Calculated properties

With DFT-PBE, we obtain for MgPb2S2Se (Imm2) a length of lattice vector a of 4.046 angstrom, a b-axis lattice constant of 5.964 angstrom, a unit-cell parameter c of 12.51 angstrom, a D_calc of 6.400 g/cm^3, an average nearest-neighbor distance of 2.779 angstrom and a shortest Pb–neighbor distance in the first coordination shell of 2.878 angstrom.
Calculations on V2SSe3 (P3m1) (-2% biaxial strain in the (0001) plane) with PBE+D3(BJ) yield a length of lattice vector a of 3.190 angstrom, a unit-cell parameter c of 12.27 angstrom, a D_calc of 5.694 g/cm^3, an average nearest-neighbor distance of 2.420 angstrom, a shortest V–neighbor distance in the first coordination shell of 2.330 angstrom and a maximum distance from V to its first-shell neighbors of 2.483 angstrom.
Calculations on ordered Ba0.5Sr0.5TiO3 (Fm-3m) with DFT (r2SCAN) yield a length of lattice vector a of 7.915 angstrom, a D_calc of 5.582 g/cm^3, an average nearest-neighbor distance of 2.143 angstrom, a shortest O–neighbor distance in the first coordination shell of 1.979 angstrom and a maximum distance from O to its first-shell neighbors of 1.979 angstrom.
With DFT-PBEsol, we obtain for MnFe2 (C2/m) ((010)-plane biaxial strain: -2.4%) a length of lattice vector a of 7.529 angstrom, a b-axis lattice constant of 3.516 angstrom, a unit-cell parameter c of 2.391 angstrom, a D_calc of 9.154 g/cm^3, an average nearest-neighbor distance of 2.383 angstrom and a shortest Mn–neighbor distance in the first coordination shell of 2.383 angstrom.
Calculations on ordered MoS1.5Se0.5 (R3m) ((0001)-plane biaxial strain: -3%) with PBE+D3(BJ) yield a length of lattice vector a of 3.089 angstrom, a unit-cell parameter c of 36.99 angstrom, a D_calc of 5.983 g/cm^3, an average nearest-neighbor distance of 2.403 angstrom, a shortest S–neighbor distance in the first coordination shell of 2.377 angstrom and a maximum distance from S to its first-shell neighbors of 2.387 angstrom.
Calculations on CdSnPCl (P3m1) with rev-vdW-DF2 yield a length of lattice vector a of 3.338 angstrom, a unit-cell parameter c of 20.06 angstrom, a D_calc of 5.105 g/cm^3 and an average nearest-neighbor distance of 2.772 angstrom.
With DFT-PBE, we obtain for ordered W0.5Mo0.5N (Cm) a length of lattice vector a of 9.969 angstrom, a b-axis lattice constant of 5.740 angstrom, a unit-cell parameter c of 5.704 angstrom, a D_calc of 12.53 g/cm^3, an average nearest-neighbor distance of 2.162 angstrom and a β angle of the conventional unit cell of 90.06 °.
With DFT-PBEsol, we obtain for MgY2NiAg (Cmmm) ((100)-plane biaxial strain: +1.5%) a length of lattice vector a of 10.55 angstrom, a b-axis lattice constant of 11.31 angstrom, a unit-cell parameter c of 3.663 angstrom, a D_calc of 5.601 g/cm^3, an average nearest-neighbor distance of 2.789 angstrom and a shortest Ni–neighbor distance in the first coordination shell of 2.527 angstrom.
Calculations on ordered Zr0.25Ti0.75Si (Pm) ((001)-plane biaxial strain: -3%) with DFT-PBE yield a length of lattice vector a of 4.946 angstrom, a b-axis lattice constant of 3.576 angstrom, a unit-cell parameter c of 6.863 angstrom, a D_calc of 4.749 g/cm^3, an average nearest-neighbor distance of 2.472 angstrom and a shortest Si–neighbor distance in the first coordination shell of 2.369 angstrom.
Calculations on WGeSi (Cm) (uniaxially strained by +3% along [010]) with DFT (r2SCAN) yield a length of lattice vector a of 12.18 angstrom, a b-axis lattice constant of 4.763 angstrom, a unit-cell parameter c of 4.593 angstrom, a D_calc of 10.82 g/cm^3, an average nearest-neighbor distance of 2.609 angstrom and a shortest W–neighbor distance in the first coordination shell of 2.609 angstrom.
With PBE+D3(BJ), we obtain for 1T-NiTe2 (P-3m1) (+2% biaxial strain in the (0001) plane) a length of lattice vector a of 3.916 angstrom, a unit-cell parameter c of 5.002 angstrom, a D_calc of 7.845 g/cm^3, an average nearest-neighbor distance of 2.597 angstrom, a shortest Te–neighbor distance in the first coordination shell of 2.597 angstrom and a maximum distance from Te to its first-shell neighbors of 2.597 angstrom. Experimentally, unstrained NiTe2 (CdI2 type (C6), P-3m1) has a = 3.86, c = 5.29 Å. Experimentally, unstrained NiTe2 (melonite, P-3m1) has a density of 7.58 g/cm³ (298 K, X-ray cell volume).
With DFT-PBEsol, we obtain for GaAl2P2As (Cm) a length of lattice vector a of 17.00 angstrom, a b-axis lattice constant of 3.914 angstrom, a unit-cell parameter c of 7.830 angstrom, a D_calc of 3.413 g/cm^3, an average nearest-neighbor distance of 2.376 angstrom and a β angle of the conventional unit cell of 103.3 °.
Calculations on ordered Sn0.25Ge0.75O2 (P2) with DFT-PBEsol yield a length of lattice vector a of 4.444 angstrom, a b-axis lattice constant of 5.444 angstrom, a unit-cell parameter c of 4.912 angstrom, a D_calc of 6.495 g/cm^3, an average nearest-neighbor distance of 1.886 angstrom and a β angle of the conventional unit cell of 91.37 °.
With r2SCAN+D3(BJ), we obtain for PtSeS (P3m1) ((0001)-plane biaxial strain: +1.5%) a length of lattice vector a of 3.689 angstrom, a unit-cell parameter c of 15.09 angstrom, a D_calc of 8.572 g/cm^3, an average nearest-neighbor distance of 2.459 angstrom, a shortest S–neighbor distance in the first coordination shell of 2.421 angstrom and a maximum distance from S to its first-shell neighbors of 2.431 angstrom.
With DFT-PBEsol, we obtain for ordered Ba0.5Sr0.5RuO3 (Imm2) (P = 5 GPa) a length of lattice vector a of 5.524 angstrom, a b-axis lattice constant of 7.815 angstrom, a unit-cell parameter c of 5.570 angstrom, a D_calc of 7.225 g/cm^3, an average nearest-neighbor distance of 2.084 angstrom and a shortest O–neighbor distance in the first coordination shell of 1.964 angstrom.
Calculations on InGaNSb (R3m) ((0001)-plane biaxial strain: +2%) with DFT-PBEsol yield a length of lattice vector a of 3.949 angstrom, a unit-cell parameter c of 19.48 angstrom, a D_calc of 6.066 g/cm^3, an average nearest-neighbor distance of 2.194 angstrom, a shortest N–neighbor distance in the first coordination shell of 1.932 angstrom and a maximum distance from N to its first-shell neighbors of 1.932 angstrom.
With DFT-PBEsol, we obtain for CaCu5-type ThNi5 ((0001)-plane biaxial strain: -0.75%) a length of lattice vector a of 4.834 angstrom, a unit-cell parameter c of 3.957 angstrom, a D_calc of 10.90 g/cm^3, an average nearest-neighbor distance of 2.481 angstrom, a shortest Th–neighbor distance in the first coordination shell of 2.791 angstrom and a maximum distance from Th to its first-shell neighbors of 3.123 angstrom. Measurements on unstrained ThNi5 (D2d, P6/mmm) find a = 4.941, c = 4 Å.
Calculations on cubic SrTiO3 (Pm-3m) (at 12 GPa) with DFT-PBE yield a length of lattice vector a of 3.861 angstrom, a D_calc of 5.295 g/cm^3, an average nearest-neighbor distance of 2.090 angstrom, a shortest O–neighbor distance in the first coordination shell of 1.930 angstrom, a maximum distance from O to its first-shell neighbors of 1.930 angstrom and a change in cell volume of -6.002 %. Measurements on SrTiO3 (cubic perovskite, Pm-3m) at ambient pressure find a = 3.905 Å (single crystal, XRD). Measurements on SrTiO3 (perovskite, Pm-3m) at ambient pressure find a density of 5.12 g/cm³ (from unit-cell volume).
With PBE+D3(BJ), we obtain for SnPtS4 (C2/m) (uniaxially strained by +1.5% along [001]) a length of lattice vector a of 12.92 angstrom, a b-axis lattice constant of 3.596 angstrom, a unit-cell parameter c of 12.63 angstrom, a D_calc of 5.848 g/cm^3, an average nearest-neighbor distance of 2.455 angstrom and a shortest Sn–neighbor distance in the first coordination shell of 2.566 angstrom.
With DFT (r2SCAN), we obtain for Cd4ZnHgTe6 (Pm) (+2.25% uniaxial strain along [010]) a length of lattice vector a of 7.867 angstrom, a b-axis lattice constant of 4.684 angstrom, a unit-cell parameter c of 11.19 angstrom, a D_calc of 5.966 g/cm^3, an average nearest-neighbor distance of 2.781 angstrom and a shortest Te–neighbor distance in the first coordination shell of 2.659 angstrom.
With DFT-PBEsol, we obtain for ordered Sn0.5Ge1.5SiN4 (Pm) (uniaxially strained by +2.4% along [100]) a length of lattice vector a of 8.218 angstrom, a b-axis lattice constant of 3.068 angstrom, a unit-cell parameter c of 8.023 angstrom, a D_calc of 4.811 g/cm^3, an average nearest-neighbor distance of 1.802 angstrom and a shortest Si–neighbor distance in the first coordination shell of 1.739 angstrom.
With DFT-PBE, we obtain for CoPd (P3m1) (+1% biaxial strain in the (11-20) plane) a length of lattice vector a of 2.693 angstrom, a unit-cell parameter c of 17.35 angstrom, a D_calc of 10.18 g/cm^3, an average nearest-neighbor distance of 2.568 angstrom, a shortest Co–neighbor distance in the first coordination shell of 2.443 angstrom and a maximum distance from Co to its first-shell neighbors of 2.694 angstrom.
With DFT-PBE, we obtain for Sn2GeSiO8 (Pm) (+1.5% biaxial strain in the (001) plane) a length of lattice vector a of 4.622 angstrom, a b-axis lattice constant of 3.087 angstrom, a unit-cell parameter c of 9.110 angstrom, a D_calc of 5.955 g/cm^3, an average nearest-neighbor distance of 1.922 angstrom and a shortest Si–neighbor distance in the first coordination shell of 1.767 angstrom.
With PBE+U, we obtain for Na2Co2C2O7 (Cc) a length of lattice vector a of 4.989 angstrom, a b-axis lattice constant of 8.493 angstrom, a unit-cell parameter c of 15.96 angstrom and a β angle of the conventional unit cell of 90.40 °.